DFT results

With mBJ, we obtain for rutile GeO$_{2}$ in #136 a calculated maximum gap around the Fermi energy of 3.881 eV and a calculated energy separation between the highest filled and lowest empty states of 3.881 eV. Experiment gives it a band gap of 4.68 eV (rutile, 10 K, optical absorption). With rSCAN, we obtain for an indium atom occupying a magnesium lattice site in cubic perovskite CsMgF$_{3}$ (25% In doping) a calculated maximum gap around the Fermi energy of 3.441 eV and a calculated energy separation between the highest filled and lowest empty states of 0.345 eV. Calculations on a neutral Ga vacancy (site 1 of 2) in Ga2Al3P5 in Cm (30-atom cell) with r2SCAN0 (remark: doubtful: the moment doesn't fit the electron count, so bands are partly filled on this k-mesh) yield a calculated maximum gap around the Fermi energy of 1.083 eV, a calculated energy separation between the highest filled and lowest empty states of 0.000 eV, a total magnetic moment per cell of 2 μB and a maximum spin magnetic moment on a single atom of 0.330 μB. With r2SCAN+D3(BJ)-ATM, we obtain for an aluminum atom occupying a tin lattice site in SnF$_{4}$ in #139 (1 in every 5 substituted) a calculated maximum gap around the Fermi energy of 4.397 eV and a calculated energy separation between the highest filled and lowest empty states of 0.000 eV. Calculations on a neutral cadmium antisite on the selenium site (site 1 of 2) in Cd$_{5}$S$_{3}$Se$_{2}$ in #8 (30-atom simulation cell) with r2SCAN (remark: doubtful: the moment doesn't fit the electron count, so bands are partly filled on this k-mesh) yield a calculated maximum gap around the Fermi energy of 0.982 eV and a calculated energy separation between the highest filled and lowest empty states of 0.000 eV. Calculations on a neutral phosphorus monovacancy in InAlPSb in #160 (28-atom simulation cell) with HSE06 (remark: doubtful: the step to a band edge, which was taken from another method's bands, may not hold here) yield a calculated maximum gap around the Fermi energy of 0.358 eV and a calculated energy separation between the highest filled and lowest empty states of 0.000 eV. With PBE, we obtain for a tin atom occupying a vanadium lattice site in VInB$_{2}$O$_{6}$ in #148 (1 in every 4 substituted) a calculated maximum gap around the Fermi energy of 2.465 eV and a calculated energy separation between the highest filled and lowest empty states of 0.000 eV. With HSE06+D3(BJ), we obtain for Ge substituting for Al (site 2 of 4) in Al4Te2SeS in P3m1 (1 in 16) a calculated maximum gap around the Fermi energy of 0.791 eV and a calculated energy separation between the highest filled and lowest empty states of 0.000 eV. With HSE06@PBE, we obtain for a neutral mercury antisite on the cadmium site (site 2 of 2) in Cd$_{2}$HgZnS$_{4}$ in #156 (32-atom simulation cell) a calculated maximum gap around the Fermi energy of 1.471 eV and a calculated energy separation between the highest filled and lowest empty states of 1.471 eV. With HSE03, we obtain for Pb$_{2}$HfTiO$_{6}$ in #99 a calculated maximum gap around the Fermi energy of 3.345 eV and a calculated energy separation between the highest filled and lowest empty states of 3.345 eV. Calculations on a neutral tellurium monovacancy in MoSeTe in #186 (24-atom simulation cell) with HSE06@PBE yield a calculated maximum gap around the Fermi energy of 0.745 eV and a calculated energy separation between the highest filled and lowest empty states of 0.745 eV. Calculations on a 2D slab of Bi$_{2}$Sb$_{2}$SeTe$_{5}$ with HSE06 yield a calculated maximum gap around the Fermi energy of 1.087 eV and a calculated energy separation between the highest filled and lowest empty states of 1.087 eV.